DFT results

BaPtBi (space group P-6m2) | OFR2 | density of states within about 0.4 eV of the Fermi level: 0.668 states/eV per atom
SrPdP (space group P213), (001) surface, 12.7 Å slab | r²SCAN+SOC | work function: 3.56 eV
CaFe2SiP (space group I4mm), (100) surface, 5.8 Å slab | PBEsol+DMFT | largest lasting moment of a d shell in the paramagnet: 1.374 μB | largest instantaneous moment of a d shell: 2.010 μB | mass enhancement of the quasiparticles: 3.157
lanthanum scandate (space group P-6m2), (11-20) surface, 17.8 Å slab | HISS | computed smallest direct gap: 3.093 eV [measured: bulk LaScO3 (Pnma): band gap 6.0 eV (onset of optical conductivity)]
Bi5SbS4Te5 (space group P3m1) | HSE06+D3(BJ) | computed widest gap near the Fermi level: 0.462 eV | computed gap between filled and empty levels: 0.462 eV
In3Ga2Al3As8 (space group P222), Cd incorporated on the In sublattice (site 2 of 3), substituted fraction x = 1/6 | GGA-PBEsol | substitution energy: 0.74 eV
Mg2Sc3Pd4, (0001)-cut slab, ca. 9 Å thick, in the ordered crystal's own setting, outermost Sc sites occupied by Y | HSEsol | computed band gap: 0.00 eV
RuRhPt2Al4 (space group P4mm), (110) surface, 4.3 Å film | PET-MAD-S 1.6 (machine-learned potential) | surface energy: 1.78 J/m²
Hf3S2SeTe3 (space group R3) | rVV10 | lowest optical phonon at the zone centre (negative if imaginary): 58.51 cm⁻¹
Cd2ZnSeTe2 (space group Cm) | SCAN+rVV10 | computed widest gap near the Fermi level: 1.078 eV | computed gap between filled and empty levels: 1.078 eV
KCrSeTe (space group R3m), (11-20) surface, 5.9 Å slab | GGA-PBEsol | net magnetic moment: 0.75 μB per atom
Ag12Al5Ga (space group P-62m) | PET-OMat-S (machine-learned potential) | elastic constant C44: 26.23 GPa | highest zone-centre vibration of the computed cell: 247.1 cm⁻¹ | energy of mixing from Ag2Al and Ag2Ga in the P-62m structure: 1.525 meV/atom | Poisson's ratio (Hill average): 0.333 | longitudinal speed of sound in a polycrystal: 4.047 km/s | transverse speed of sound in a polycrystal: 2.025 km/s
MgLa2GeO6 (space group R-3), Ca substituting for La, 1 in 8 | r²SCAN+D3(BJ)-ATM | substitution energy: 4.00 eV
Au3In3Sn (space group R-3), (0001) surface, 11.3 Å film | HSE | work function: 4.16 eV
GaBN2 (space group P3m1), (11-20) surface, 5.7 Å slab | AM05 | computed smallest direct gap: 2.099 eV
Ti8Si4CdSb11 (space group Imm2) | r²SCAN | lattice constant a: 7.608 Å | lattice constant b: 7.612 Å | lattice constant c: 16.52 Å